DFT results

With PBEsol, we obtain for NaCl-type CaSe (6 GPa) a lattice parameter a of 5.693 Å, a volumetric mass density of 4.286 g/cc, a mean NN distance of 2.846 Å, a minimum first-shell coordination distance d_min of Ca of 2.846 Å, a maximum distance from Ca to its first-shell neighbors of 2.846 Å and a dilatation ΔV/V of -9.042 %. Experimentally, CaSe (Fm-3m) at ambient pressure has a density of 3.82 g/cm³. Experimentally, CaSe (rocksalt, Fm-3m) at ambient pressure has a = 5.91 Å.
Calculations on Ni3Sn in P63/mmc with PBEsol yield a lattice parameter a of 5.231 Å, a c-axis length of 4.192 Å, a volumetric mass density of 9.854 g/cc and a mean NN distance of 2.533 Å. Experimentally, it has a = 5.293, c = 4.244 Å (D0_19).
With PBEsol, we obtain for NaTlO2 in R-3m (at 3 GPa) a lattice parameter a of 3.340 Å, a c-axis length of 16.19 Å, a volumetric mass density of 8.259 g/cc, a mean NN distance of 2.324 Å, a minimum first-shell coordination distance d_min of O of 2.292 Å and a maximum distance from O to its first-shell neighbors of 2.418 Å. In experiments on NaTlO2 (α-NaFeO2 type, R-3m) at ambient pressure, a = 3.35, c = 16.52 Å.
Calculations on face-centered cubic Pb with PBEsol yield a lattice parameter a of 4.935 Å, a volumetric mass density of 11.45 g/cc, a mean NN distance of 3.489 Å and an average distance from Pb to its 12 nearest neighbors of 3.489 Å. As measured, Pb (Fm-3m) has a = 4.95 Å (cF4, 298 K) and a density of 11.34 g/cm³ (cast).
Calculations on B2 RhZn with PBEsol yield a lattice parameter a of 2.975 Å, a volumetric mass density of 10.61 g/cc, a mean NN distance of 2.577 Å and an average distance from Zn to its 8 nearest neighbors of 2.577 Å. In the lab, it shows a = 3.009 Å (X-ray diffraction).
With PBEsol, we obtain for wurtzite AgI a lattice parameter a of 4.559 Å, a c-axis length of 7.449 Å, a volumetric mass density of 5.815 g/cc, a mean NN distance of 2.792 Å, a minimum first-shell coordination distance d_min of Ag of 2.792 Å and a maximum distance from Ag to its first-shell neighbors of 2.794 Å. In the lab, AgI (P63mc) shows a = 4.596, c = 7.5 Å (iodargyrite, zincite type, 298 K, X-ray diffraction) and a density of 5.7 g/cm³ (iodyrite).
Calculations on brucite MgH2O2 in P-3m1 with r2SCAN+D3(BJ) yield a lattice parameter a of 3.118 Å, a c-axis length of 4.575 Å, a volumetric mass density of 2.515 g/cc, a mean NN distance of 1.186 Å, a minimum first-shell coordination distance d_min of Mg of 2.077 Å and a maximum distance from Mg to its first-shell neighbors of 2.077 Å. When it is measured, a = 3.147, c = 4.769 Å (brucite) and the density is 2.39 g/cm³ (brucite, given as specific gravity).
Calculations on HgZn2Te3 in I-4m2 with PBEsol yield a lattice parameter a of 4.390 Å, a c-axis length of 18.71 Å, a volumetric mass density of 6.580 g/cc and a mean NN distance of 2.665 Å.
Calculations on InN (indium nitride) in Cmc2_1 with PBEsol yield a lattice parameter a of 3.539 Å, a lattice constant b of 6.128 Å, a c-axis length of 5.716 Å, a volumetric mass density of 6.902 g/cc, a mean NN distance of 2.157 Å and an average distance from In to its 4 nearest neighbors of 2.159 Å. Measurements on InN (P63mc) find a density of 6.81 g/cm³ (298 K).
Calculations on 2H-SnS2 in P-3m1 with PBE+D3(BJ) yield a lattice parameter a of 3.669 Å, a c-axis length of 5.791 Å, a volumetric mass density of 4.497 g/cc, a mean NN distance of 2.583 Å, a minimum first-shell coordination distance d_min of S of 2.583 Å and a maximum distance from S to its first-shell neighbors of 2.583 Å. Experiment gives it a = 3.649, c = 5.902 Å (single crystal, grown by chlorine vapor transport, 730-680 C, X-ray diffraction) and a density of 4.5 g/cm³ (hexagonal).
With PBEsol, we obtain for ZnSe (zinc selenide) (2 GPa) a lattice parameter a of 5.577 Å, a volumetric mass density of 5.527 g/cc, a mean NN distance of 2.415 Å, a minimum first-shell coordination distance d_min of Zn of 2.415 Å, a maximum distance from Zn to its first-shell neighbors of 2.415 Å and a dilatation ΔV/V of -2.768 %. Experiment gives ZnSe (F-43m) at ambient pressure a density of 5.26 g/cm³ (theoretical density). Experiment gives ZnSe (cubic, F-43m) at ambient pressure a = 5.667 Å.
Calculations on GaP (gallium phosphide) (1 GPa) with PBEsol yield a lattice parameter a of 5.418 Å, a volumetric mass density of 4.204 g/cc, a mean NN distance of 2.346 Å, a minimum first-shell coordination distance d_min of Ga of 2.346 Å, a maximum distance from Ga to its first-shell neighbors of 2.346 Å and a dilatation ΔV/V of -1.133 %. In the lab, GaP (zincblende, F-43m) at ambient pressure shows a = 5.451 Å (300 K) and a density of 4.129 g/cm³.
Calculations on galena (PbS) in Fm-3m (at 2 GPa) with PBEsol yield a lattice parameter a of 5.837 Å, a volumetric mass density of 7.989 g/cc, a mean NN distance of 2.919 Å, a minimum first-shell coordination distance d_min of S of 2.919 Å, a maximum distance from S to its first-shell neighbors of 2.919 Å and a dilatation ΔV/V of -3.040 %. Experiment gives PbS (Fm-3m) at ambient pressure a density of 7.5 g/cm³ (300 K). Experiment gives PbS (rock salt, Fm-3m) at ambient pressure a = 5.95 Å.
With r2SCAN, we obtain for marcasite-type RuAs2 in Pnnm a lattice parameter a of 5.435 Å, a lattice constant b of 6.203 Å, a c-axis length of 3.001 Å, a volumetric mass density of 8.235 g/cc and a mean NN distance of 2.456 Å. Experimentally, it has a = 5.428, b = 6.183, c = 2.969 Å (diffraction, on the paper's own axes) and a density of 8.364 g/cm³ (loellingite, 298 K).
With PBEsol, we obtain for ScGaN2 in P3m1 (-1% biaxial strain in the (0001) plane) a lattice parameter a of 3.325 Å, a c-axis length of 5.284 Å, a volumetric mass density of 4.684 g/cc, a mean NN distance of 1.979 Å, a minimum first-shell coordination distance d_min of Ga of 1.946 Å and a maximum distance from Ga to its first-shell neighbors of 2.001 Å.
With PBEsol, we obtain for α-Zr in P6_3/mmc (ε_[11-20] = +1.2%, uniaxial) a lattice parameter a of 3.178 Å, a c-axis length of 5.108 Å, a volumetric mass density of 6.722 g/cc, a mean NN distance of 3.142 Å, a minimum first-shell coordination distance d_min of Zr of 3.142 Å and a maximum distance from Zr to its first-shell neighbors of 3.220 Å. When unstrained Zr (P63/mmc) is measured, the density is 6490 kg/m³ (343 K). When unstrained Zr (hcp, P63/mmc) is measured, a = 3.229, c = 5.141 Å.
Calculations on LiIrIn2 intermetallic in Fm-3m with PBEsol yield a lattice parameter a of 6.446 Å, a volumetric mass density of 10.63 g/cc and a mean NN distance of 2.791 Å. In the lab, it shows a = 6.464 Å (diffraction).
With PBEsol, we obtain for ScAuGe in P63mc (+0.5% biaxial strain in the (0001) plane) a lattice parameter a of 4.332 Å, a c-axis length of 6.760 Å, a volumetric mass density of 9.509 g/cc, a mean NN distance of 2.669 Å, a minimum first-shell coordination distance d_min of Sc of 2.833 Å and a maximum distance from Sc to its first-shell neighbors of 3.380 Å. Measurements on unstrained ScAuGe (P63mc) find a = 4.308 Å (Guinier powder X-ray diffraction).
Calculations on Mg3ZnO4 (magnesium zinc oxide) in P4/mmm (-2.4% biaxial strain parallel to (001)) with PBEsol yield a lattice parameter a of 2.921 Å, a c-axis length of 8.610 Å, a volumetric mass density of 4.574 g/cc, a mean NN distance of 2.065 Å, a minimum first-shell coordination distance d_min of O of 2.065 Å and a maximum distance from O to its first-shell neighbors of 2.179 Å.
With PBEsol, we obtain for Sr2ZnN2 (strontium zinc nitride) in I4/mmm (20 GPa) a lattice parameter a of 3.582 Å, a c-axis length of 12.04 Å, a volumetric mass density of 5.775 g/cc, a mean NN distance of 2.020 Å, a minimum first-shell coordination distance d_min of Sr of 2.396 Å and a maximum distance from Sr to its first-shell neighbors of 2.534 Å. As measured, Sr2ZnN2 (I4/mmm) at ambient pressure has a = 3.857, c = 12.935 Å (diffraction).
With PBEsol, we obtain for tetragonal Pt2Si (-1.5% biaxial strain parallel to (001)) a lattice parameter a of 3.870 Å, a c-axis length of 6.053 Å, a volumetric mass density of 15.33 g/cc, a mean NN distance of 2.456 Å, a minimum first-shell coordination distance d_min of Pt of 2.456 Å and a maximum distance from Pt to its first-shell neighbors of 3.026 Å. Measurements on unstrained Pt2Si (I4/mmm) find a density of 16.268 g/cm³ (X-ray). Measurements on unstrained Pt2Si (ZrH2 type, I4/mmm) find a = 3.93, c = 5.92 Å.
Calculations on TiP-type ZrAs in P6_3/mmc (+1% biaxial strain parallel to (0001)) with PBEsol yield a lattice parameter a of 3.819 Å, a c-axis length of 12.71 Å, a volumetric mass density of 6.873 g/cc, a mean NN distance of 2.686 Å, a minimum first-shell coordination distance d_min of Zr of 2.653 Å and a maximum distance from Zr to its first-shell neighbors of 2.785 Å. When unstrained ZrAs (hexagonal, P63/mmc) is measured, a = 3.8, c = 12.87 Å.
Calculations on zinc-blende SiGe (2 GPa) with PBEsol yield a lattice parameter a of 5.514 Å, a volumetric mass density of 3.990 g/cc, a mean NN distance of 2.388 Å, a minimum first-shell coordination distance d_min of Si of 2.388 Å, a maximum distance from Si to its first-shell neighbors of 2.388 Å and a dilatation ΔV/V of -2.292 %.
With PBEsol, we obtain for rutile OsO2 (5 GPa) a lattice parameter a of 4.425 Å, a c-axis length of 3.173 Å, a volumetric mass density of 11.88 g/cc, a mean NN distance of 1.934 Å, a minimum first-shell coordination distance d_min of Os of 1.934 Å and a maximum distance from Os to its first-shell neighbors of 1.986 Å. As measured, OsO2 (P42/mnm) at ambient pressure has a density of 11.37 g/cm³ (294.55 K, brown form). As measured, OsO2 (tetragonal, P42/mnm) at ambient pressure has a = 4.51, c = 3.19 Å.